Bi₂TlCl₇ (Cmcm) / PBE / E_f -1.02 eV per atom
ZnKSb (P6₃/mmc) / r²SCAN / E_f -0.52 eV per atom
calcium ferrite-type V₂NaO₄ / r²SCANh / E_f -2.65 eV per atom
AlZnRh₂ (P4/mmm) / r²SCAN / E_f -0.86 eV per atom
KI3 (P-1) / PBE / E_f -0.76 eV per atom [experimental value: KI3 (phase not stated): formation enthalpy -76.6 kcal/mol (298 K)]
Fe₂CdF₆ (C2/m) / r²SCAN+U / E_f -2.48 eV per atom
Mg₃Ag₂C₉Cl₈ (P-3m1) / r²SCAN+rVV10 / E_f -1.00 eV per atom
ScCs₃Cl₆ (I4/m) / r²SCAN+rVV10 / E_f -2.45 eV per atom
AlTiSi (Cmcm) / r²SCAN / E_f -0.50 eV per atom
NaEuC₂O₆ (R-3) / r²SCAN / E_f -2.09 eV per atom
TcTi₂Si (Fm-3m) / r²SCAN / E_f -0.54 eV per atom
Ga₂AuTe₄ (I4/m) / r²SCAN / E_f -0.25 eV per atom
BaGa2SnSe6 (P1) / PBEsol / E_f -0.82 eV per atom
rubidium polyphosphate (RbPO₃) (P2₁/c) / r²SCAN+rVV10 / E_f -2.49 eV per atom [experimental value: formation enthalpy -1237 kJ/mol (298.15 K, National Bureau of Standards evaluation of decomposition pressures)]
cobalt(III) oxyfluoride (CoOF) (P2₁2₁2₁) / r²SCAN+U / E_f -1.49 eV per atom
Sn₅Bi₂I₁₀ (R-3m) / r²SCAN+rVV10 / E_f -0.45 eV per atom